Simulation summary

crystal  symmetry  measured  method  remark  V/N [Å³/atom]
Fe2Ni2AsP  #166  -  DFT-PBEsol  -  12.1
TiWNi4  #12  -  PET-OMat-S (machine-learned potential)  -  12.3
Ta2VB6  #166  -  PET-MAD-S 1.6 (machine-learned potential)  -  8.7
TaNbW3  I4mm  -  DFT-PBE  -  16.8
SnO2  #186  SnO2 (P42/mnm): volume 11.92 Å³/atom (diffraction)  rev-vdW-DF2  -  13.2
alpha-GeTe  #160  GeTe (Fm-3m): volume 27.16 Å³/atom (diffraction)  PW91  -  28.2
Li2Zn2AsP  #115  -  DFT-PBEsol  -  16.1
Ta2O5  #59  Ta2O5 (Pmmm): volume 12.73 Å³/atom (diffraction)  PET-OMAD-S (machine-learned potential)  doubtful  13.8
TiSi  #65  -  DFT-PBE  -  14.7
CdMgSn2O6  #146  -  MACE-MPA-0 (machine-learned potential)  -  12.5
Pt2Si3  #194  -  DFT-PBEsol  -  15.8
SrCa3  #221  -  DFT (LDA)  -  39.7
Ga2AlInAs2Sb2  #6  -  DFT-PBEsol  -  26.9
CoNiB  Fmmm  -  MACE-MPA-0 (machine-learned potential)  -  8.7
GaInO3  #148  GaInO3 (P63/mmc): volume 11.42 Å³/atom (diffraction)  DFT-PBEsol  -  11.2
ZrNCl  #166  volume 17.29 Å³/atom (diffraction)  DFT (LDA)  -  16.6
Li4Cl3F  #221  -  DFT-r2SCAN  -  14.9
NbPSe  #12  NbPSe (Immm): volume 17.15 Å³/atom (diffraction)  PET-MAD-S 1.6 (machine-learned potential)  -  17.4
GeSn2SiO8  P3  -  MACE-MPA-0+D3(BJ) (machine-learned potential)  -  19.8
Zr3WCo2Si3  Amm2  -  MACE-MPA-0 (machine-learned potential)  -  15.5
GdZn  #221  volume 23.68 Å³/atom (diffraction)  SevenNet-l3i5 (machine-learned potential)  -  23.7
HfTiB2  #31  -  DFT-PBEsol  -  11.6
MoP2  #36  -  DFT-PBE  -  14.8
MgZnO2  #187  -  DFT-r2SCAN  -  11.2